We ran r2SCAN+rVV10 on InZnSbTe (R3m, no. 160) and found that its magnetic moment is 0.00 μB per atom. We ran r²SCAN on a MoZr2CN(001) slab (Pmma, no. 51) and found that its surface energy is 1.54 J/m². We ran r²SCAN on Y4N2Po3 (C2/m) (elements: metals) and found that its energy of the cheapest swap of two unlike atoms is 4.89 eV. We ran r2SCAN+rVV10 on NaBiS2 (C2/m) and found that its calculated band gap is 1.34 eV. Experimentally, NaBiS2 (alloy, Fm-3m) has a band gap of 1.4 eV (nanostructure, optical absorption). When V4GaTe4Se4 (F-43m, no. 216) is calculated with HSE06, the calculated band gap is 0.73 eV. We ran r²SCAN on Al6Rh7Cr46 (I4/mmm, no. 139) (remark: the magnetic order is undecided) and found that its magnetic moment is 0.09 μB per atom. We ran r²SCAN on ScTlSiSeS3 (P2_12_12_1, no. 19) and found that its density is 4.46 g/cm³, its energy above competing phases is 29 meV/atom and its cohesive energy is 4.36 eV/atom. When YNaS2 (R-3m, no. 166) is calculated with r²SCAN, the density is 3.23 g/cm³ and the cohesive energy is 4.92 eV/atom.